oldhamite (CaS) | LDA | theoretical band gap: 2.0 eV [lab value: band gap 4.4 eV]
half-Heusler TiNiSi | TASK | mean electron effective mass: 0.91 electron masses
GeSi3 (R3m) | PBEsol | volume: 21 Å³ per atom
orthorhombic ordered Zn₀.₇₅Hg₀.₂₅S₀.₂₅Te₀.₇₅ (Pmm2, No. 25) | r2SCAN+SOC (remark: doubtful: it includes the strain energy of another functional's geometry) | formation energy: -0.5 eV per atom
BiSbTe₃, two-dimensional structure, biaxial strain ε∥ = +3% | r2SCAN (remark: doubtful) | electron affinity: 4.8 eV
tetragonal Cu₂InSb (P4/mmm, No. 123) | PET-OMat-S (machine-learned potential) (remark: without LO-TO splitting) | highest zone-center phonon frequency: 133 cm⁻¹
trigonal Cd₂HgS₃ (P3m1, No. 156) | PBE | bulk modulus: 53 GPa
tetragonal MnFe₆Co (P4/mmm, No. 123), ordered P4/mmm structure with 0% unlike-atom pairs | r2SCAN+rVV10 | net magnetic moment: 2.6 μB per atom
monoclinic KH₂PO₃Te (Cm, No. 8), ε_[010] = +2.4%, uniaxial | r2SCAN (remark: doubtful) | hole mass (harmonic mean over directions): 1.579 m_e
hexagonal LaNiZn (P6̄2m, No. 189) | r2SCAN | volume: 20 Å³ per atom
orthorhombic K₂HfWF₁₂ (Cmmm, No. 65) | PBE0@PBE | theoretical smallest direct gap: 5.494 eV
rhombohedral Ba₂LaTaO₆ (R3̄, No. 148), -2% equibiaxial strain in (0001) | PBEsol | volume: 16 Å³ per atom
cubic Li₂InPb (Fm3̄m, No. 225), +2% equibiaxial strain in (001) | r2SCAN | density: 6.674 g/cm³ | mean distance to the nearest neighbour: 3.006 Å | shortest distance from Pb to its first shell of neighbours: 3.006 Å | longest distance from Pb to its first shell of neighbours: 3.006 Å | strain normal to the (001) plane: -1.992 %
tetragonal ordered Mg₀.₅Zn₀.₅O (I4₁/amd, No. 141), +1% uniaxial deformation along [100], cell otherwise fixed | PET-OMAD-S (machine-learned potential) | energy relative to the unstrained cell: 0.783 meV/atom | uniaxial stress, positive in tension: 2.553 GPa
D022 VAl₃, +3.6% equibiaxial strain in (001) | PBEsol (remark: without LO-TO splitting) | highest zone-center phonon frequency: 338 cm⁻¹
TiSiO4 (Cmmm), -0.75% uniaxial strain along [100] | PBE | volume: 9 Å³ per atom
hexagonal Sc₂YAlO₆ (P6̄m2, No. 187) | TPSS (remark: doubtful: it includes the strain energy of another functional's geometry) | formation energy: -3.3 eV per atom
GeS, two-dimensional structure | PBE0@PBE | electron affinity: 2.8 eV
wurtzite HgTe, keeping the CdTe lattice | PET-MAD-S 1.6 (machine-learned potential) | lowest optical phonon at the zone centre (negative if imaginary): 21.53 cm⁻¹
Ti2CN (Pmmn), +1.6% uniaxial strain along [010] | PBEsol | volume: 10 Å³ per atom
NaSbF6 (Fm-3m) | PBEsol | volume: 19 Å³ per atom [lab value: volume 17.13 Å³/atom (diffraction)]
Ta (Fm-3m) | r2SCAN+SOC (remark: doubtful: it includes the strain energy of another functional's geometry) | energy relative to the bcc structure: 234.9 meV/atom
rhombohedral Ba₂N (R3̄m, No. 166) | rev-vdW-DF2 | formation energy: -0.6 eV per atom
tetragonal V₂RuB₂ (P4/mnc, No. 128) | PBE | volume: 10 Å³ per atom
rhombohedral Mg₂HfGeO₆ (R3, No. 146) | PBE | density: 6.022 g/cm³ | mean distance to the nearest neighbour: 1.980 Å | lattice constant a: 5.193 Å | lattice constant c: 14.02 Å | mean distance from the Hf site to its 6 nearest neighbours: 2.106 Å
trigonal ZrWSSe₃ (P3m1, No. 156), keeping the MoWSSe₃ lattice | PBE+D3(BJ) | density of states within about 0.2 eV of the Fermi level: 0.387 states/eV per atom
tetragonal TiRu (P4/nmm, No. 129), keeping the TiCu lattice | PET-OMat-S (machine-learned potential) | lowest optical phonon at the zone centre (negative if imaginary): 99.69 cm⁻¹
trigonal Zn₆S₅Te (P3m1, No. 156) | Stillinger-Weber (force field) (remark: without LO-TO splitting) | highest zone-center phonon frequency: 455 cm⁻¹
orthorhombic LiCuO₄ (Amm2, No. 38), keeping the AgCuO₄ lattice | PBEsol | density of states within about 0.2 eV of the Fermi level: 1.136 states/eV per atom
monoclinic ordered NbAs₀.₂₅P₀.₇₅ (C2, No. 5) | LDA | lattice constant a: 4.718 Å | lattice constant b: 11.31 Å | lattice constant c: 4.718 Å | density: 7.116 g/cm³ | mean distance to the nearest neighbour: 2.515 Å | β of the conventional cell: 90.40 °
hexagonal ordered In₀.₅Ga₀.₅S (P6₃mc, No. 186) | PBE+D3 | mean electron effective mass: 0.16 electron masses
orthorhombic AlNbO₄ (Cmmm, No. 65) | LDA | static dielectric constant: 143 [lab value: AlNbO4 (C2/m): static permittivity 12 (ceramic, microwave frequency)]